Computed values

crystal	symmetry	case	method	ionization energy [eV]	experiment
HfGeO4	I41/a	(001) surface, 5.3 Å film	HSE06@PBE	8.7	-
ZrS2	P21/c	(001) surface, 12.4 Å film	DFT (PBEsol)	5.4	ZrS2 (P-3m1): ionisation energy = 6.9 eV (single crystal, (001) face, photoemission threshold)